compound, symmetry, case, functional, remark, result, experiment
Pt3CaSr2Si6, C2/m, -, DFT (PBEsol), -, bulk modulus K 88 GPa, -
Zr3TaHf2N6, R32, -, SevenNet-l3i5 (machine-learned potential), without LO-TO splitting, highest optical phonon frequency at Γ 716 cm⁻¹, -
ordered Cs0.5K0.5NaTe, P4mm, -, r2SCAN meta-GGA, -, heat of formation -1.21 eV atom⁻¹, -
BeSe, P-3m1, -, SevenNet-l3i5+D3(BJ) (machine-learned potential), -, cell volume per atom 18.3 Å³/atom, -
Ru3Co3Ta2, Fmmm, -, DFT (PBEsol), -, aggregate compressional wave velocity V_P 5.910 km/s; shear sound speed (polycrystalline) 3.187 km/s; Θ_D (elastic) 450.1 K, -
ordered Sc0.5In0.5N, R-3m, under 6 GPa, PBEsol on HSE06 bands with spin–orbit coupling, -, "orientation-averaged electron mobility at room temperature 127.7 cm2/V·s; basal-plane electron mobility at room temperature 126.5 cm2/V·s; μ_n (∥ c, T = 300 K) 129.9 cm2/V·s; orientation-averaged mobility of holes at room temperature 194.5 cm2/V·s; μ_h (⊥ c, 300 K) 250.7 cm2/V·s; c-axis hole mobility at room temperature 82.12 cm2/V·s", -
Al3P2As, P3m1, +0.75% biaxial strain parallel to (0001), r2SCAN meta-GGA, -, elastic strain energy 1.416 meV per atom; mean in-plane normal stress in the tension-positive convention 1.418 GPa, -
Al3GaN3As, P3m1, -, HSE12s, -, density of electronic states g(E) within roughly 0.2 eV on either side of the Fermi level 0.103 states/eV per atom, -
rutile SnO2, P42/mnm, +1.5% biaxial strain in the (100) plane, rigid-ion Morse (force field), -, cell volume per atom 12.1 Å³/atom, unstrained SnO2 (P42/mnm): volume 11.92 Å³/atom (diffraction)
AlY3Mg2, P-3m1, in the unit cell of Mg2Y3In, optB86b-vdW, -, calculated E_gap 0.00 eV, -
ordered Sn0.3Ge0.7, R3m, -, MS-PBEl, -, density of electronic states g(E) within roughly 0.2 eV on either side of the Fermi level 0.095 states/eV per atom, -
HfPb2GeO8, Imm2, -, DD-r2SCANH, -, "calculated direct gap E_g,dir 2.220 eV", -
PtFeF6, R-3, in the unit cell of CuPtF6, HSE06 hybrid DFT, -, calculated E_gap 0.00 eV, -
Nb3WO8, Pm-3m, +1.6% uniaxial strain along [111], r2SCAN meta-GGA, -, lowest ω_opt(Γ) (< 0 if imaginary) -173.3 cm⁻¹, -
LuCsO2, R-3m, -, DFT (PBEsol), -, heat of formation -2.71 eV atom⁻¹, -
W2Si3C5, P3m1, -, DFT (PBEsol), without LO-TO splitting, highest optical phonon frequency at Γ 798 cm⁻¹, -